Computed values

crystal, symmetry, case, theory, remark, result, measured
tetragonal AgSn3, "P4/mmm, no. 123", -, HSEsol+SOC, -, electronic density of states near the Fermi level (within about 0.2 eV) 0.418 states/eV per atom; mean Fermi velocity ⟨v_F⟩ 10.14 10⁵ m/s, -
rhombohedral HgRhF6, "R-3, no. 148", -, PET-OMat-S (machine-learned potential), without LO-TO splitting, highest Γ-point phonon frequency 543 1/cm, -
chalcopyrite-type ZnSiP2, -, +1% biaxial strain in the (001) plane, HSE06, -, theoretical energy band gap 1.89 eV, "unstrained ZnSiP2 (chalcopyrite, I-42d): band gap 2.1 eV"
tetragonal CuAu2Zn, "P4mm, no. 99", -, PBEsol, -, c44 67.31 GPa; free-carrier plasma energy averaged over all directions 8.051 eV; in-plane Drude plasma frequency 8.180 eV; c-axis Drude plasma frequency 7.786 eV; ρ_0λ averaged over transport directions 8.878 10⁻¹⁶ Ω m²; ρ_0λ within the basal plane 8.515 10⁻¹⁶ Ω m², -
Ba4Y3LuO10, Cm, -, r²SCAN+D3(BJ)-ATM, -, Ba2Lu2O5–Ba2Y2O5 mixing energy (Ima2 endmembers as reference) -1.784 meV per atom, -
tetragonal ordered Ta4Al0.5Ga0.5Ge, "P422, no. 89", -1.2% biaxial strain in the (001) plane, HISS+SOC, -, mean atomic volume 16.4 Å3/atom, -
tetragonal FeIr2Rh, "I-4m2, no. 119", at 6 GPa, r2SCAN, -, mean atomic volume 13.4 Å3/atom, -
triclinic Ba3As2P4N8O6, "P-1, no. 2", -, PBEsol, -, electron effective mass 0.70 mₑ, -
GaInS2, R-3m, -, TM, -, mean atomic volume 20.3 Å3/atom, -
orthorhombic MoPdGeSi, "Pmn2_1, no. 31", -, PBEsol, -, E_form -0.27 eV/atom, -
monoclinic Gd3CsNa2S6, "C2/m, no. 12", -, HSE06, -, frequency of the lowest Γ-point optical mode (negative values denote imaginary frequencies) 52.32 1/cm, -
tetragonal TiMoCu, "P4/nmm, no. 129", -0.75% biaxial strain in the (100) plane, AM05, -, theoretical energy band gap 0.00 eV, -
Sc2MnAgC, P4/mmm, "+1.5% uniaxial strain along [001], other dimensions held", r²SCAN+rVV10, -, magnetic moment per atom 0.00 Bohr magnetons per atom, -
rhombohedral BaPb2I6, "R-3m, no. 166", -, rVV10, without LO-TO splitting, highest Γ-point phonon frequency 132 1/cm, -
K2NiF4-type Ca2SiO4, -, +4.5% shear strain between [001] and [100], MACE-MPA-0 (machine-learned potential), -, frequency of the lowest Γ-point optical mode (negative values denote imaginary frequencies) 180.5 1/cm, -
hexagonal CaAgAs, "P6_3mc, no. 186", on the lattice of CaAgSb, HSE06, -, theoretical direct band gap 0.255 eV, -
rhombohedral Ti4CN3, "R-3m, no. 166", -, vdW-DF3-opt2, -, electronic density of states near the Fermi level (within about 0.2 eV) 0.370 states/eV per atom, -
cubic TiAuIn, "F-43m, no. 216", +1% biaxial strain in the (001) plane, PBEsol on HSE06 bands with spin–orbit coupling, -, "electron mobility (directional average, 300 K) 258.2 cm²/(V s); mean mobility of electrons parallel to the strained plane at T = 300 K 285.5 cm²/(V s); mobility of electrons along the normal to the strained plane at T = 300 K 203.6 cm²/(V s); 300 K hole mobility μ_p, avg. over crystal directions 51.09 cm²/(V s); mean in-plane hole mobility at 300 K (plane of strain) 49.20 cm²/(V s); hole mobility μ_h normal to the plane of strain at 300 K 54.87 cm²/(V s)", -
tetragonal YRuGe3, "I4mm, no. 107", -, r2SCAN, -, mean atomic volume 18.9 Å3/atom, -
monoclinic ordered BeHg2Te0.5Se2.5, "Cm, no. 8", -1.5% biaxial strain in the (001) plane, r2SCAN, -, mean atomic volume 25.0 Å3/atom, -
monoclinic Ba2CaSr3F6, "C2/m, no. 12", -, optB88-vdW, -, theoretical energy band gap 0.00 eV, -
trigonal NaTl2GaF6, "P-3m1, no. 164", -, MS2, -, theoretical energy band gap 4.85 eV, -
HfTaAl4, F-43m, -, HSE06, -, mean atomic volume 16.3 Å3/atom, -
monoclinic ordered Ba0.75Sr0.25CuSb, "C2/m, no. 12", -, SevenNet-l3i5 (machine-learned potential), -, aggregate shear-wave velocity V_S 1.812 km s⁻¹; elastic Debye temperature θ_D 196.6 K, -
tetragonal LaCo5Al2, "I4/mmm, no. 139", -, PBEsol, -, electronic density of states near the Fermi level (within about 0.2 eV) 1.006 states/eV per atom; spin polarization around the Fermi energy -43.41 %; polycrystalline shear modulus in the Voigt-Reuss-Hill approximation 62.79 GPa; Hill Young's modulus E_H 164.6 GPa; c11 234.3 GPa; c12 71.63 GPa, -
tetragonal Na2HgSiS4, "I-42m, no. 121", -3% uniaxial strain along [110], HSE06, without LO-TO splitting, highest Γ-point phonon frequency 547 1/cm, -
rhombohedral ordered Al0.4In0.4Ga0.2N, "R-3m, no. 166", -, PBEsol, -, frequency of the lowest Γ-point optical mode (negative values denote imaginary frequencies) 87.23 1/cm; mean electronic dielectric constant ε_∞ 7.634; direction-averaged n(0) 2.763; extraordinary minus ordinary refractive index 0.072, -
TaPt2, Immm, -, r²SCAN+SOC, -, mean atomic volume 15.8 Å3/atom, TaPt2 (Cmcm): volume 15.90 Å³/atom (diffraction)
trigonal BaInGe, "P3m1, no. 156", -, BLYP, -, theoretical energy band gap 0.00 eV, -
hexagonal Hf2S, "P6_3/mmc, no. 194", -2.4% biaxial strain in the (10-10) plane, PBEsol, without LO-TO splitting, highest Γ-point phonon frequency 345 1/cm, -
rhombohedral ordered Ba2NBr0.5I0.5, "R-3m, no. 166", -, PET-MAD-S 1.6 (machine-learned potential), -, mean atomic volume 30.5 Å3/atom, -
orthorhombic KAlS3, "Cmc2_1, no. 36", -, LDA, -, theoretical direct band gap 0.407 eV, -